Compound; Symmetry; Functional; Result; experimental value
hexagonal CuLaSn; P63/mmc; r2SCAN meta-GGA; "electron phonon coupling lambda 0.11; three lowest branches share of lambda 18 %; superconducting temperature 0.00 K; superconducting temperature anisotropic 0.00 K; Sommerfeld coefficient with phonon enhancement 1.2 mJ/(K² mol of formula units); states of both spins at Fermi level 0.16 per eV per atom"; -
orthorhombic Ca2CdPt2; Immm; r2SCAN meta-GGA; "electron phonon coupling lambda 0.25; three lowest branches share of lambda 35 %; superconducting temperature 0.00 K; superconducting temperature anisotropic 0.00 K; Sommerfeld coefficient with phonon enhancement 5.9 mJ/(K² mol of formula units); states of both spins at Fermi level 0.40 per eV per atom"; -
rhombohedral NTi3; R-3c; r2SCAN meta-GGA; "electron phonon coupling lambda 0.56; three lowest branches share of lambda 20 %; superconducting temperature 3.6 K; superconducting temperature anisotropic 3.9 K; superconducting temperature by McMillan's formula 4.0 K; superconducting temperature by Allen and Dynes formula 4.1 K"; -
hexagonal HfNi2Sb; P63/mmc; PBEsol + spin-orbit coupling; "electron phonon coupling lambda 0.42; three lowest branches share of lambda 27 %; superconducting temperature 0.36 K; superconducting temperature anisotropic 0.48 K; superconducting temperature by McMillan's formula 0.41 K; superconducting temperature by Allen and Dynes formula 0.41 K"; -
rhombohedral Ge5Te6; R-3m; r2SCAN meta-GGA; "electron phonon coupling lambda 0.89; three lowest branches share of lambda 28 %; superconducting temperature 3.8 K; superconducting temperature anisotropic 4.1 K; superconducting temperature by McMillan's formula 4.0 K; superconducting temperature by Allen and Dynes formula 4.2 K"; -
rhombohedral FeRu3Y2; R-3m; GGA-PBEsol; "electron phonon coupling lambda (carriers by spin, minority) 0.94; transport electron phonon coupling (carriers by spin, minority) 0.87"; -
hexagonal As7Ca2Ni12; P-6; GGA-PBEsol; "electron phonon coupling lambda 0.43; three lowest branches share of lambda 17 %; superconducting temperature 0.41 K; superconducting temperature anisotropic 0.42 K; superconducting temperature by McMillan's formula 0.48 K; superconducting temperature by Allen and Dynes formula 0.49 K"; -
WAl5; P6322; PBEsol + spin-orbit coupling; "electron phonon coupling lambda 0.16; three lowest branches share of lambda 17 %; superconducting temperature 0.00 K; superconducting temperature anisotropic 0.00 K; Sommerfeld coefficient with phonon enhancement 2.7 mJ/(K² mol of formula units); states of both spins at Fermi level 0.16 per eV per atom"; -
cubic Ba3Ir4Sn4; I-43m; r2SCAN meta-GGA; "electron phonon coupling lambda 0.47; three lowest branches share of lambda 16 %; superconducting temperature 0.55 K; superconducting temperature anisotropic 0.61 K; superconducting temperature by McMillan's formula 0.64 K; superconducting temperature by Allen and Dynes formula 0.65 K"; -
tetragonal Ir5Sn7; I4mm; PBEsol + spin-orbit coupling; "electron phonon coupling lambda 0.52; three lowest branches share of lambda 24 %; superconducting temperature 1.0 K; superconducting temperature anisotropic 1.3 K; superconducting temperature by McMillan's formula 1.2 K; superconducting temperature by Allen and Dynes formula 1.2 K"; -
tetragonal IrNiZn2; P4/mmm; r2SCAN meta-GGA; "electron phonon coupling lambda 0.11; three lowest branches share of lambda 54 %; superconducting temperature 0.00 K; superconducting temperature anisotropic 0.00 K; Sommerfeld coefficient with phonon enhancement 2.9 mJ/(K² mol of formula units); states of both spins at Fermi level 0.28 per eV per atom"; -
hexagonal B2PrRu3; P6/mmm; r2SCAN meta-GGA; "electron phonon coupling lambda 0.63; three lowest branches share of lambda 42 %; superconducting temperature without 4f moments 2.8 K; superconducting temperature anisotropic without 4f moments 4.1 K; superconducting temperature by McMillan's formula without 4f moments 3.3 K; superconducting temperature by Allen and Dynes formula without 4f moments 3.4 K"; -
Heusler MgPd2Sb; -; PBEsol + spin-orbit coupling; "electron phonon coupling lambda 0.68; three lowest branches share of lambda 66 %; superconducting temperature 1.9 K; superconducting temperature anisotropic 2.1 K; superconducting temperature by McMillan's formula 2.1 K; superconducting temperature by Allen and Dynes formula 2.1 K"; electron–phonon coupling constant 0.56 (full Heusler (MnCu2Al type), ceramic, by McMillan's formula, heat capacity with inverted McMillan formula)
trigonal Al2PdPt3Y2; P3m1; PBEsol + spin-orbit coupling; "electron phonon coupling lambda 0.35; three lowest branches share of lambda 24 %; superconducting temperature 0.00 K; superconducting temperature anisotropic 0.10 K; Sommerfeld coefficient with phonon enhancement 14 mJ/(K² mol of formula units); states of both spins at Fermi level 0.53 per eV per atom"; -
hexagonal BaIn9Ir2; P6/mmm; r2SCAN meta-GGA; "electron phonon coupling lambda 0.23; three lowest branches share of lambda 21 %; superconducting temperature 0.00 K; superconducting temperature anisotropic 0.00 K; Sommerfeld coefficient with phonon enhancement 5.5 mJ/(K² mol of formula units); states of both spins at Fermi level 0.16 per eV per atom"; -
tetragonal Ru4Sn6Y; I-42m; PBEsol + spin-orbit coupling; "electron phonon coupling lambda 0.41; three lowest branches share of lambda 18 %; superconducting temperature 0.30 K; superconducting temperature anisotropic 0.30 K; superconducting temperature by McMillan's formula 0.35 K; superconducting temperature by Allen and Dynes formula 0.35 K"; -